Within r²SCAN, ZnHfB₂O₆ (space group R3̄) is found to have a mass density of 6.11 g cm⁻³, an E_hull (compound itself excluded from the hull) of 37 meV/atom and a cohesive energy per atom of 6.48 eV/atom.

Within isotropic Eliashberg theory in PBEsol, Ir₂SrSi₂ (space group I4/mmm) is found to have a superconducting transition temperature from isotropic Eliashberg theory of 0.0 K.

Within r²SCAN, NiYSi₃ (space group Cmmm) is found to have a majority-minus-minority spin polarisation of the current of 0.0 %, a lowest Drude plasma frequency in any crystal direction of 2.61 eV, a free-carrier plasma frequency along the direction where it is highest of 4.88 eV, a resistivity scaling figure of merit ρ0 × λ of 20.4 10⁻¹⁶ Ω m², a resistivity × electron MFP, best axis of 15.4 10⁻¹⁶ Ω m² and a ρλ along the worst axis of 49.0 10⁻¹⁶ Ω m².

Experiment gives GaO2H (Pnma) a formation enthalpy of -705.1 kJ/mol (powder, from solubility measurements and heat-capacity entropy). Within optB86b-vdW, beta-GaO₂H is found to have a ΔEf of -1.65 eV/atom.

palmierite-type V₂Pb₃O₈ was studied in HSE, where its calculated VBM–CBM gap equals 4.31 eV.

Lu2SiI2 (space group R-3m) was studied in rev-vdW-DF2, where its mean atomic volume equals 30.2 Å3/atom.

Within isotropic Eliashberg theory in PBEsol, NiSrSb (space group I4₁md) is found to have a superconducting transition temperature from isotropic Eliashberg theory of 0.0 K.

Within r2SCAN+rVV10, cubic vacancy-ordered double perovskite Rb₂TeI₆ is found to have an electron density-of-states effective mass of 0.67 m_e, an effective electron mass mn* in the direction of lowest mass of 0.27 m_e, an electron effective mass in the heaviest direction of 0.27 m_e, a splitting between the lowest and next conduction bands at the conduction band minimum of 1.56 eV, a m*_DOS,h of 6.51 m_e and a smallest principal effective mass of holes of 1.20 m_e.

As measured, PtK2I6 (P4/mnc) has an optical gap of 1.36 eV (powder). PtK₂I₆ (space group Fm3̄m) was studied in HSE, where its calculated VBM–CBM gap equals 0.96 eV.

Ge₂Cl₃F (space group Cm) was studied in r2SCAN+rVV10 with independent particles and HSE06's gap, at long wavelengths, where its long-wavelength birefringence in the independent-particle approximation equals 0.705 and its zero-frequency IPA refractive index n(0) equals 2.08.

Within HSE, hexagonal antiperovskite Ba₃SbN is found to have a calculated VBM–CBM gap of 1.48 eV.

Within HSE, NaRbS (space group P4/nmm) is found to have a calculated VBM–CBM gap of 3.46 eV.

LiTlHgTe2 (space group I-4m2) was studied in an optimally tuned hybrid (PBE-based), where its optimally tuned αSR equals 26.0 % and its second central moment of the Wannier function used in the tuning procedure equals 3.42 Å².

Within HSE, Cs2Cd2BiSb (space group Pmm2) is found to have a calculated Eg^dir of 0.17 eV.

Within r2SCAN, of the electrons alone, at long wavelengths, ZrPbBa₂O₆ (space group R3̄) is found to have a refraction index of 2.186 and a birefringence δ of 0.010.

Within r²SCAN, HgSrS₂ (space group I4₁/amd) is found to have a mass density of 5.83 g cm⁻³.

WTeO₆ (space group R3̄) (temperature: 300) was studied in Boltzmann equation in r2SCAN, where its r²SCAN-calculated mean κph at 300 K equals 27.7 W m⁻¹ K⁻¹, its minimum over directions of the lattice thermal conductivity κl at 300 K from r2SCAN Boltzmann transport equals 24.55 W m⁻¹ K⁻¹, its highest-to-lowest directional ratio of lattice thermal conductivity κl at 300 K obtained by solving the BTE with r2SCAN force constants equals 1.39, its r2SCAN BTE mode-averaged phonon linewidth normalized by frequency at 300 K equals 1.2 % and its coherence fraction κC/(κP + κC) at 300 K from r2SCAN BTE calculations equals 1 %.

PdFe₃ (space group Fm3̄m) was studied in GGA-PBE, where its majority-minus-minority spin polarisation of the current equals 64 % and its ωp↑² − ωp↓² (↑ majority spin, ↓ minority spin) equals 18.0 eV².

Within r²SCAN, GaNb₄ScSi₂ (space group C2/m) is found to have a mass density of 6.68 g cm⁻³, an E_hull (compound itself excluded from the hull) of 43 meV/atom, a cohesive energy per atom of 5.88 eV/atom and a N(EF) of 0.50 per eV per atom.

Within r2SCAN+rVV10, SnOF₂ (space group Pnma) is found to have a quadrupolar splitting (QS) of tin-119 of 2.71 mm/s.

In experiments on ZrO2 (phase not stated), the band gap is 5.8 eV. ZrO₂ (space group Pbcm) was studied in HSE, where its calculated VBM–CBM gap equals 5.49 eV.

Within HSE, NaBrO₂ (space group C2/c) is found to have a calculated VBM–CBM gap of 3.21 eV.

Within optB86b-vdW, NbSeI (space group F-43m) (remark: the magnetic order is undecided) is found to have a total magnetic moment per atom of 0.17 Bohr magnetons per atom.

Within r2SCAN+U, Mo₃AcLiO₈ (space group P3m1) is found to have a mean atomic volume of 12.8 Å3/atom.